When BeZn2S3 (P3m1) (+1% biaxial strain in the (10-10) plane) is calculated with PBEsol, the electron effective mass m* is 0.21 m_e.

We ran revPBE on B1 sodium fluoride (at 4.5 gigapascals) and found that its electron effective mass m* is 0.58 m_e.

When ordered AlP0.5Sb0.5 (P-4m2) (uniaxially strained by +0.75% along [001]) is calculated with PBE+D3 (remark: doubtful), the electron effective mass m* is 0.21 m_e.

We ran r2SCAN on 2H-zinc sulphide and found that its electron effective mass m* is 0.20 m_e. Measurements on ZnS (P63mc) find an electron mass of 0.28 m_e (experimental value quoted from Madelung's 1992 compilation).

When ordered Mg0.5Zn0.5S0.5Se0.5 (P3m1) (at 6 gigapascals) is calculated with MS2, the electron effective mass m* is 0.21 m_e.

When AlBN2 (P3m1) (uniaxially strained by -1.5% along [1-100]) is calculated with r2SCAN (remark: doubtful), the electron effective mass m* is 0.49 m_e.

We ran LDA on zinc-blende InP (F-43m) and found that its electron effective mass m* is 0.03 m_e. As measured, InP (F-43m) has an electron mass of 0.08 m_e (zincblende, 298 K).

We ran AM05+SOC on HfPtSi (F-43m) (-1.2% biaxial strain parallel to (001)) (remark: doubtful) and found that its electron effective mass m* is 1.03 m_e.

We ran r2SCAN on zinc oxide (+1.2% biaxial strain parallel to (0001)) and found that its electron effective mass m* is 0.19 m_e. Measurements on unstrained ZnO (P63mc) find an electron mass of 0.27 m_e (mean value).

We ran optB88-vdW on zinc-blende boron arsenide (+1.6% biaxial strain parallel to (111)) and found that its electron effective mass m* is 0.31 m_e.

When calcite CaCO3 (R-3c) is calculated with r2SCAN, the electron effective mass m* is 1.85 m_e.

When GaAlP2 (P-4m2) is calculated with PBE (remark: doubtful), the electron effective mass m* is 0.35 m_e.

We ran r2SCAN on cubic strontium fluoride and found that its electron effective mass m* is 0.52 m_e.

When thallium hexafluorosilicate (Fm-3m) (same cell size and shape as K2SiF6) is calculated with PBEsol, the electron effective mass m* is 0.47 m_e.

We ran PBEsol on InGa2P2As (P3m1) and found that its electron effective mass m* is 0.06 m_e.

We ran r2SCAN on hexagonal lithium phosphide (P63/mmc) (-1% biaxial strain parallel to (11-20)) and found that its electron effective mass m* is 0.31 m_e.